{"formula": "chalcopyrite CuGaSe2", "sg": "I-42d", "experiment": "volume = 21.76 Å³/atom (293 K, diffraction)", "xc": "r2SCAN+D3(BJ)-ATM", "mean atomic volume [A^3/atom]": 21.5}
{"formula": "Al2In2BiAsSb2", "sg": "Fmm2", "xc": "HSE06 hybrid DFT", "mean atomic volume [A^3/atom]": 30.9}
{"formula": "B19 MoRh", "sg": "Pmma", "xc": "HISS", "mean atomic volume [A^3/atom]": 14.1}
{"formula": "HfTe", "sg": "Pnma", "xc": "HSE06 hybrid DFT", "mean atomic volume [A^3/atom]": 23.7}